DFT results

crystal & symmetry & system & theory & remark & calculated band gap [eV] & expt. \\
\hline
zirconium(IV) telluride (ZrTe₂) & - & free-standing 2D crystal, 2L, parallel orientation, Te eclipsing Te & rev-vdW-DF2 & - & 0.00 & - \\
bismuth triselenide (Bi₂Se₃) & - & free-standing 2D crystal & PBE+D3 & - & 0.89 & - \\
cobalt(IV) oxide (CoO₂) & - & free-standing 2D crystal, 2L, parallel orientation, O eclipsing O & r2SCAN+D3(BJ) & - & 0.00 & - \\
palladium dibromide (PdBr₂) & C2/c & - & GW (G₀W₀@PBE) & - & 1.66 & - \\
wurtzite indium monoarsenide & - & - & PBEsol0 & - & 0.67 & InAs (wurtzite, P63mc): band gap 0.48 eV (nanostructure, 10 K, polarized photocurrent spectroscopy) \\
In₂GaAlAs₄ (indium gallium aluminum arsenide) & Pmm2 & - & PBE+D3(BJ) & doubtful: the gap is so narrow that the bands may be crossed or inverted & 0.07 & - \\
Ga2AlBN2As2 & Pm & 1 + 1 superlattice & AM05 & - & 0.00 & - \\
gallium monoselenide (GaSe) & - & free-standing 2D crystal, 2L, θ = 180°, Se-over-hollow registry & HSE06@PBE & - & 2.16 & - \\
antiperovskite lithium oxide chloride & - & - & GW (G₀W₀@PBE) & - & 7.16 & - \\
ordered Hf₀.₅Ti₀.₅O₂ & Pmma & 2/2 superlattice & DFT-r2SCAN & - & 2.50 & Hf0.5Ti0.5O2 (orthorhombic, Pbcn): optical gap 3.42 eV (film, as deposited, indirect allowed transition, XPS Hf:Ti 0.48:0.52, optical absorption) \\
Mo-Pt-Ag compound Mo₂PtAg & Pmm2 & - & DFT-PBE & - & 0.00 & - \\
TaVCN & Pmm2 & 2/2 superlattice & DFT-PBE & - & 0.00 & - \\
CeCu₂SiGe & I4mm & - & DFT-PBEsol & - & 0.00 & - \\
HfSnGeSiO₈ & Cmm2 & 1/1 superlattice & PBE0 & - & 4.78 & - \\
Ta-Mo compound Ta₂Mo & Fmmm & - & DFT-r2SCAN & - & 0.00 & - \\
zincblende aluminum monophosphide & F4̄3m & - & GW (G₀W₀@PBE) & - & 2.37 & band gap 2.45 eV (zincblende, 298 K, indirect) \\
cubic lanthanum aluminum oxide & Pm3̄m & - & DFT-HSE06 & - & 4.81 & LaAlO3 (R-3c): band gap 5.6 eV (single crystal, optical measurement) \\
HfZrS2Se2 & Pm & - & DFT-HSE06 & - & 1.12 & - \\
K₂AgP (potassium silver phosphide) & Cmcm & - & DFT-HSE06 & - & 1.65 & - \\
tungsten(IV) telluride (WTe₂) & - & free-standing 2D crystal, bilayer, 0° twist, Te at the hollow site & DFT-PBE & - & 1.04 & - \\
ordered Al₀.₅Ga₀.₅N & Pmc2₁ & 3/3 superlattice & HSE06@PBE & - & 4.04 & - \\
TaS2 & - & sheet, two layers, parallel, S over a hollow & optB86b-vdW & - & 0.00 & - \\
AlBNP & P3m1 & - & DFT-PBEsol & - & 1.13 & - \\
chalcopyrite zinc germanium diarsenide & - & - & HSE06@PBE & - & 0.93 & band gap 1.15 eV (chalcopyrite, 300 K) \\
hexagonal yttrium(III) oxide & P3̄m1 & - & RPBE & - & 4.28 & Y2O3 (Ia-3): band gap 5.6 eV (approximate) \\
MgZnSi₂S₆ & P1 & 1/1 superlattice & DFT (LDA) & - & 2.46 & - \\
molybdenum(IV) telluride (MoTe₂) & - & free-standing 2D crystal, bilayer, 180° twist, Te on top of Te & HSE06@PBE & - & 1.51 & - \\
Sn₂Ge₂SSeTe₂ & Pm & 2/2 superlattice & rev-vdW-DF2 & - & 0.29 & - \\
HfSn3S8 & R-3m & - & DFT-PBEsol & - & 0.61 & - \\
LaYCl6 & P-6 & - & DFT-PBEsol & - & 4.02 & - \\
In₂Ga₂SSe₃ & P3m1 & - & HSE06@PBE & - & 1.11 & - \\
Cd2MgZnSeTe3 & Pm & 1 + 1 superlattice & HSE06@PBE & - & 1.63 & - \\